Computed values

Calculations on Mg2PbSeS2 [C2/m] with PBE0+SOC yield a calculated E_gap of 2.0 eV.

With PBE0, we obtain for CrVO4-type VInO₄ a calculated E_gap of 5.4 eV.

Calculations on Ba₂NaKBr₆ [No. 146] with HISS yield a calculated E_gap of 6.2 eV.

With HSEsol+SOC, we obtain for ZnGePAs [No. 9] a calculated E_gap of 1.6 eV.

With HSE, we obtain for PbSrBa₂TeS₃ [No. 6] a calculated E_gap of 2.9 eV.

With HSE, we obtain for AlFeLa₂O₆ [No. 87] (-1.5% biaxial strain in the (001) plane) (remark: not the ground state; doubtful: two programs disagree under PBEsol) a calculated E_gap of 3.6 eV.

Calculations on SnZrRa₂O₆ [No. 225] with HISS+SOC yield a calculated E_gap of 6.8 eV.

With mBEEF, we obtain for ZnBa₂F₆ [No. 164] a calculated E_gap of 6.9 eV.

With GGA-PBEsol, we obtain for IrNbP [No. 189] (on the lattice of ZrIrP) a calculated E_gap of 0.0 eV.

With SCAN, we obtain for CaMgAg [I4mm] a calculated E_gap of 0.0 eV.

Calculations on In₂NAs [No. 115] (-2.4% biaxial strain in the (001) plane) with GGA-PBEsol yield a calculated E_gap of 0.0 eV.

With HSE06+D3, we obtain for RhBr₃ [No. 12] (at 1 GPa) a calculated E_gap of 2.6 eV.

With HSE, we obtain for MgCaZn3O5 [Imm2] a calculated E_gap of 3.1 eV.

Calculations on TbOF [P4/nmm] (on the lattice of ErOF) with HSE yield a calculated E_gap of 0.0 eV.

Calculations on ordered Ba₀.₅Sr₀.₅Te [No. 123] (at 2 GPa) with B3PW91 yield a calculated E_gap of 2.7 eV.

Calculations on SrGeAs2O8 [C2/m] (on the lattice of SrGeP2O8) with HSE yield a calculated E_gap of 5.4 eV.

In experiments on unstrained Ru2SrO6 (P-31m), the band gap is 0.4 eV (single crystal, 10 K, Ru L3 RIXS). Calculations on Ru₂SrO₆ [No. 162] (+2.25% shear strain between [1-100] and [0001]) with r²SCAN yield a calculated E_gap of 0.0 eV.

When Ga0.75Al0.25N (alloy, amorphous) is measured, the optical gap is 4.1 eV (film, from transmission cutoff near 300 nm, UV-visible transmission). With DD-r²SCANH, we obtain for ordered Ga₀.₇₅Al₀.₂₅N [No. 215] a calculated E_gap of 4.1 eV.

Calculations on dolomite MgCaC₂O₆ with HSE yield a calculated E_gap of 7.2 eV.

With PBE0, we obtain for AlInPAs [No. 156] (+1.5% shear strain between [1-100] and [0001]) a calculated E_gap of 2.4 eV.

With GGA-PBEsol, we obtain for AlIrTaLi [No. 216] (+4.5% biaxial strain in the (001) plane) a calculated E_gap of 0.2 eV.

Calculations on ScGaAlN3 [P3m1] (-1.5% biaxial strain in the (0001) plane) with DSH yield a calculated E_gap of 2.8 eV.

With PBE0, we obtain for ordered MgS₀.₅Te₀.₅ [No. 156] (at 1 GPa) a calculated E_gap of 3.1 eV.

Calculations on Y₄Te₃Se₄ [No. 12] with DD-RSH-CAM yield a calculated E_gap of 2.3 eV.

With vdW-DF3-opt2, we obtain for InZr₂N [No. 194] a calculated E_gap of 0.0 eV.

Measurements on unstrained InSe (layered bulk crystal, polytype not specified, R3m) find a band gap of 1.35 eV (optical transmission). Calculations on γ-InSe [No. 160] (-1% uniaxial strain along [1-100]) with GW (G0W0 from HSE06) yield a calculated E_gap of 1.7 eV.

With HSE, we obtain for In₂Zn₂CdO₆ [No. 160] (at 5 GPa) a calculated E_gap of 2.1 eV.

With HISS, we obtain for GaIn₃P₃As [No. 8] a calculated E_gap of 1.6 eV.

With HSE, we obtain for Al₂In₃PAs₄ [No. 160] a calculated E_gap of 1.2 eV.

With GGA-PBEsol, we obtain for AlGa₃N₃As [No. 8] a calculated E_gap of 0.0 eV.

As measured, Si0.5Ge0.5 (alloy, amorphous) has an optical gap of 1.45 eV (film, hydrogenated a-Si,Ge:H, about 50 at.% Ge, glow discharge, Tauc plot). Calculations on ordered Si₀.₅Ge₀.₅ [No. 164] (+1.5% biaxial strain in the (0001) plane) with M05 yield a calculated E_gap of 1.5 eV.

Calculations on Tl2GeClBr3 [Immm] with AM05 yield a calculated E_gap of 1.1 eV.